NiZnP2 in P-3m1 / a learned potential, at 300 K with vibrations, on a structure that the potential relaxed and DFT didn't / V(300 K) from an ML potential including phonons 14.57 Å^3/atom
Cu4AgZn4Ga in P4/m / a learned potential, at 300 K with vibrations, on a structure that the potential relaxed and DFT didn't / V(300 K) from an ML potential including phonons 13.59 Å^3/atom
Zr4O in Cmce / a learned potential, at 300 K with vibrations, on a structure that the potential relaxed and DFT didn't / V(300 K) from an ML potential including phonons 18.95 Å^3/atom
HfTaW2 in R3m / a learned potential, at 300 K with vibrations, on a structure that the potential relaxed and DFT didn't / V(300 K) from an ML potential including phonons 18.35 Å^3/atom
B19 WIr in Pmma / a learned potential, at 300 K with vibrations, on a structure that the potential relaxed and DFT didn't / V(300 K) from an ML potential including phonons 14.79 Å^3/atom; vs experiment: volume = 14.78 Å³/atom (diffraction)
Zr4TaNbN6 in Pm / a learned potential, at 300 K with vibrations, on a structure that the potential relaxed and DFT didn't / V(300 K) from an ML potential including phonons 11.45 Å^3/atom
GaAl2V3O12 in C2 / a learned potential, at 300 K with vibrations, on a structure that the potential relaxed and DFT didn't / V(300 K) from an ML potential including phonons 15.20 Å^3/atom